Co4Al3Ni in Immm was studied in PBEsol, where its volume equals 11.3 Å3/atom.

Within PET-OMat-S (machine-learned potential), CoAuAgIn in I-4m2 (at 3 GPa) is found to have a volume of 16.5 Å3/atom.

Within PET-OMat-S (machine-learned potential), orthorhombic Na₃PS₄ (sodium tetrathiophosphate) in #31 is found to have a volume of 26.5 Å3/atom. As measured, Na3PS4 (P-421c) has a volume of 21.44 Å³/atom (300 K, diffraction).

Within PET-MAD-S 1.6 (machine-learned potential), orthorhombic La₄AsPTe₂ in #25 (-1% (001) biaxial strain) is found to have a volume of 31.0 Å3/atom.

zincblende Si₀.₅Sn₀.₅ was studied in r2SCAN, where its volume equals 27.2 Å3/atom.

rhombohedral HgO (mercury oxide) in #160 was studied in PBEsol, where its volume equals 17.5 Å3/atom. Experimentally, HgO (Imm2) has a volume of 16.13 Å³/atom (diffraction).

Within SCAN, cubic NiTe₂ (nickel ditelluride) in #205 is found to have a volume of 21.0 Å3/atom. Experimentally, NiTe2 (P-3m1) has a volume of 22.94 Å³/atom (diffraction).

Within PBEsol, trigonal BeZn₅Te₆ in #156 is found to have a volume of 26.8 Å3/atom.

half-Heusler HfPtPb in F-43m was studied in PBEsol, where its volume equals 21.8 Å3/atom.

triclinic Fe₈Pt₆CoPd in #2 (P = 10 GPa) was studied in r2SCAN, where its volume equals 13.1 Å3/atom.

Within PET-OMAD-S+D3(BJ) (machine-learned potential), rhombohedral Y₃AlO₆ in #146 (P = 9 GPa) is found to have a volume of 11.5 Å3/atom.

In4Al2Sb3As3 in P-4m2 (+1.2% biaxial strain in the (001) plane) was studied in r2SCAN, where its volume equals 30.1 Å3/atom.